compound	space group	case	functional	remark	result	measured
K2PbBe2F8	R-3m	electrons	HSE06+SOC	-	Seebeck coefficient at 300 K (doping 1e+18 per cm³) -713 μV/K; Seebeck coefficient at 300 K (doping 1e+19 per cm³) -515 μV/K; Seebeck coefficient at 300 K (doping 1e+20 per cm³) -318 μV/K; Seebeck coefficient at 300 K (doping 1e+21 per cm³) -133 μV/K	-
Na<sub>6</sub>WP<sub>4</sub>	P6<sub>3</sub>mc, No. 186	-	DFT (r2SCAN)	-	vibrational free energy (50 K) 34 meV/atom; vibrational free energy (100 K) 31 meV/atom; vibrational free energy (200 K) 13 meV/atom; vibrational free energy (298 K) -15 meV/atom; vibrational free energy (600 K) -143 meV/atom; vibrational free energy (1000 K) -373 meV/atom	-
Sr<sub>2</sub>Fe<sub>2</sub>O<sub>5</sub>	Pbcm, No. 57	-	r2SCAN+U and HSE06	-	static dielectric constant 18.3	-
CaAgF6	P-1	-	r2SCAN and HSE06	-	static dielectric constant 9.2	-
Ag<sub>2</sub>CuSbS<sub>4</sub>	I-42m, No. 121	p-type carriers	r2SCAN+SOC	The undoped crystal's own electrons and holes change the coefficient by 10 μV/K or more up to 10¹⁹ per cm³ at 300 K, up to 10²⁰ at 600 K and up to 10²⁰ at 900 K, and the second set's often at heavier doping and lower temperature too. Those values, of which some even have their sign reversed, hang on the gap, and on giving electrons and holes the same relaxation time. r2SCAN usually makes a gap too narrow. HSE06 gives these bands a gap of 0.68 eV	highest power factor over relaxation time (300 K) 14 ×10¹⁰ W/(m K² s); highest power factor over relaxation time (600 K) 41 ×10¹⁰ W/(m K² s); highest power factor over relaxation time (900 K) 56 ×10¹⁰ W/(m K² s)	-
Cu<sub>2</sub>CdGeTeS<sub>3</sub>	Cm, No. 8	-	DFT (r2SCAN)	-	theoretical band gap 0.50 eV	-
MnCrSb<sub>2</sub>O<sub>8</sub>	Cmmm, No. 65	-	r2SCAN+U and HSE06	-	strongest infrared line 503 cm-1; strongest infrared line's intensity 3830 km/mol; total infrared intensity 9604 km/mol; highest polar longitudinal frequency 810 cm-1	-
BaSeO4	P21/c	-	DFT (r2SCAN)	-	rms displacement at 298 K (O, a) 0.125 Å; rms displacement at 298 K (O, b) 0.139 Å; rms displacement at 298 K (O, c) 0.126 Å	-
Zn<sub>2</sub>GaPN<sub>4</sub>	I-4, No. 82	at 600 kelvin	DFT (r2SCAN)	-	lattice thermal conductivity 18 W/(m K); isotopically pure lattice thermal conductivity 19 W/(m K); lattice thermal conductivity in 100 nm grains 8.6 W/(m K); lattice thermal diffusivity 5.3 mm²/s; isochoric heat capacity 3.45 MJ/(m³ K); heat capacity weighted anharmonic linewidth percent of frequency 1.7	-
Ag<sub>2</sub>CuAsSe<sub>4</sub>	I-4, No. 82	p-type carriers	r2SCAN+SOC	The undoped crystal's own electrons and holes change the coefficient by 10 μV/K or more up to 10¹⁹ per cm³ at 300 K, up to 10²⁰ at 600 K and up to 10²⁰ at 900 K, and the second set's often at heavier doping and lower temperature too. Those values, of which some even have their sign reversed, hang on the gap, and on giving electrons and holes the same relaxation time. r2SCAN can close a real gap. HSE06 gives these bands a gap of 0.41 eV	highest power factor over relaxation time (with a coefficient of at least 100 microvolt per K, 300 K) 10 ×10¹⁰ W/(m K² s)	-
PdCrTiO<sub>6</sub>	P4<sub>2</sub>nm, No. 102	at 600 kelvin	DFT (r2SCAN)	-	lattice thermal conductivity (a) 3.3 W/(m K); lattice thermal conductivity (b) 3.3 W/(m K); lattice thermal conductivity (c) 2.7 W/(m K)	-
Al<sub>2</sub>Se<sub>2</sub>S	Imm2, No. 44	p-type carriers	r2SCAN+SOC	-	Seebeck coefficient at 600 K (doping 1e+18 per cm³) 680 μV/K; Seebeck coefficient at 600 K (doping 1e+19 per cm³) 481 μV/K; Seebeck coefficient at 600 K (doping 1e+20 per cm³) 286 μV/K; Seebeck coefficient at 600 K (doping 1e+21 per cm³) 108 μV/K	-
defect stannite ZnIn2Se4	I-42m	-	r2SCAN and r2SCAN+rVV10	-	electronic permittivity 6.86; ionic permittivity 3.49; refractive index 2.62; birefringence 0.010; reflectance below the gap 0.200; electronic polarisability 29.7 Å³ per formula unit	ZnIn2Se4 (I-4): electronic permittivity 6.84 (film, nanostructure, transmittance and reflectance)
hexagonal GaTe	-	mobile electrons	HSE06+SOC	-	Seebeck coefficient at 600 K (doping 1e+18 per cm³) -518 μV/K; Seebeck coefficient at 600 K (doping 1e+19 per cm³) -323 μV/K; Seebeck coefficient at 600 K (doping 1e+20 per cm³) -144 μV/K	-
NiSi<sub>3</sub>P<sub>4</sub>	I-42m, No. 121	p-type carriers	r2SCAN+SOC	The undoped crystal's own electrons and holes change the coefficient by 10 μV/K or more up to 10¹⁹ per cm³ at 600 K and up to 10²⁰ at 900 K, and the second set's often at heavier doping and lower temperature too. Those values hang on the gap, and on giving electrons and holes the same relaxation time. r2SCAN usually makes a gap too narrow. HSE06 gives these bands a gap of 0.90 eV	Seebeck coefficient at 900 K (doping 1e+18 per cm³) 25 μV/K; Seebeck coefficient at 900 K (doping 1e+19 per cm³) 141 μV/K; Seebeck coefficient at 900 K (doping 1e+20 per cm³) 307 μV/K; Seebeck coefficient at 900 K (doping 1e+21 per cm³) 159 μV/K	-
beta-SnF<sub>2</sub>	P2<sub>1</sub>2<sub>1</sub>2<sub>1</sub>, No. 19	-	DFT (r2SCAN)	-	highest phonon frequency 511 cm-1; highest longitudinal phonon frequency at gamma 511 cm-1	-
HfS<sub>2</sub>	P6<sub>3</sub>/mmc, No. 194	p-type carriers	HSE06+SOC	-	Seebeck coefficient at 300 K (doping 1e+18 per cm³) 583 μV/K; Seebeck coefficient at 300 K (doping 1e+19 per cm³) 390 μV/K; Seebeck coefficient at 300 K (doping 1e+20 per cm³) 217 μV/K; Seebeck coefficient at 300 K (doping 1e+21 per cm³) 59 μV/K	-
CuGa<sub>3</sub>P<sub>2</sub>Se<sub>2</sub>	P-4m2, No. 115	P 2p core-level photoemission, reference: CoP, in space group 62	DFT (r2SCAN)	-	binding energy from the valence band top 128.81 eV; binding energy shift -0.69 eV; initial state part of the shift -1.14 eV; screening part of the shift 0.46 eV	-
YPS<sub>4</sub>	I4<sub>1</sub>/acd, No. 142	-	DFT (r2SCAN)	-	highest mode slope 3.6 cm-1/GPa; highest mode Gruneisen parameter 0.26; least Gruneisen parameter of modes from 50 cm-1 0.05; bulk modulus 44 GPa	-
NaGaGe2O6	C2/c	at 300 K	DFT (r2SCAN)	-	lattice thermal conductivity 3.7 W/(m K); isotopically pure lattice thermal conductivity 3.7 W/(m K); lattice thermal conductivity in 100 nm grains 2.9 W/(m K); lattice thermal diffusivity 1.4 mm²/s; isochoric heat capacity 2.69 MJ/(m³ K); heat capacity weighted anharmonic linewidth percent of frequency 2.9	-
Sr<sub>9</sub>As<sub>4</sub>S<sub>15</sub>	R3m, No. 160	-	r2SCAN and r2SCAN+rVV10	-	refractive indices for light polarised (across c) 2.265; refractive indices for light polarised (along c) 2.238	-
CaMg<sub>2</sub>N<sub>2</sub>	P-3m1, No. 164	at 600 kelvin	DFT (r2SCAN)	-	cubic forces at classical thermal displacements percent of harmonic 21; four phonon percent of heat carrying phonons scattering 13; tunnelling percent of conductivity 7	-
x-Ca<sub>2</sub>SiO<sub>4</sub>	P2<sub>1</sub>/c, No. 14	-	DFT (r2SCAN)	-	rms displacement along one axis at 298 K (Ca) 0.100 Å; rms displacement along one axis at 298 K (Si) 0.081 Å; rms displacement along one axis at 298 K (O) 0.108 Å	-
K<sub>2</sub>Te<sub>2</sub>O<sub>5</sub>	P2<sub>1</sub>/c, No. 14	-	hybrid DFT (HSE06)	-	electronic permittivity 3.25; refractive index 1.80; birefringence 0.152; reflectance below the gap 0.082; electronic polarisability 16.5 Å³ per formula unit	-
CuAlGeSe<sub>4</sub>	I-4, No. 82	p-type carriers	r2SCAN+SOC	The undoped crystal's own electrons and holes change the coefficient by 10 μV/K or more up to 10¹⁸ per cm³ at 900 K, and the second set's often at heavier doping and lower temperature too. Those values hang on the gap, and on giving electrons and holes the same relaxation time. r2SCAN usually makes a gap too narrow. HSE06 gives these bands a gap of 1.95 eV	Seebeck coefficient at 300 K (doping 1e+18 per cm³) 588 μV/K; Seebeck coefficient at 300 K (doping 1e+19 per cm³) 396 μV/K; Seebeck coefficient at 300 K (doping 1e+20 per cm³) 233 μV/K; Seebeck coefficient at 300 K (doping 1e+21 per cm³) 111 μV/K	-
NbAs	I4<sub>1</sub>md, No. 109	p-type carriers	r2SCAN+SOC	The undoped crystal's own electrons and holes change the coefficient by 10 μV/K or more up to 10²⁰ per cm³ at 300 K, up to 10²⁰ at 600 K and up to 10²¹ at 900 K, and the second set's often at heavier doping and lower temperature too. Those values, of which some even have their sign reversed, hang on the overlap, and on giving electrons and holes the same relaxation time. r2SCAN can close a real gap. HSE06 gives these bands no gap	highest power factor over relaxation time (300 K) 20 ×10¹⁰ W/(m K² s); highest power factor over relaxation time (600 K) 33 ×10¹⁰ W/(m K² s); highest power factor over relaxation time (900 K) 31 ×10¹⁰ W/(m K² s)	-
Cd4TeSe2S	I-42m	-	r2SCAN+rVV10 and r2SCAN	-	strongest infrared line 173 cm-1; strongest infrared line's intensity 417 km/mol; total infrared intensity 1570 km/mol; highest polar longitudinal frequency 285 cm-1	-
triclinic Sr2ZnIrO6	No. 2	-	DFT (r2SCAN)	without LO-TO splitting	highest zone-center phonon frequency 761 cm⁻¹	-
Cu2ZnSiSe3S	Cm	-	DFT (r2SCAN)	-	strongest infrared line 454 cm-1; strongest infrared line's intensity 468 km/mol; total infrared intensity 1732 km/mol; highest polar longitudinal frequency 475 cm-1	-
Ba<sub>7</sub>Pd(BO<sub>3</sub>)<sub>6</sub>	R-3, No. 148	-	DFT (r2SCAN)	-	hole Frohlich coupling 10.1; mean longitudinal polar phonon 44 meV	-
hexagonal MoSi<sub>2</sub>	-	-	DFT (r2SCAN)	-	mean linear thermal expansion (1000 K) 8.4 ppm/K; mean linear thermal expansion (1300 K) 8.4 ppm/K	-
MgAs<sub>2</sub>O<sub>6</sub>	P-31m, No. 162	-	DFT (r2SCAN)	-	mean on site force constant (Mg) 114 N/m; mean on site force constant (As) 629 N/m; mean on site force constant (O) 297 N/m	-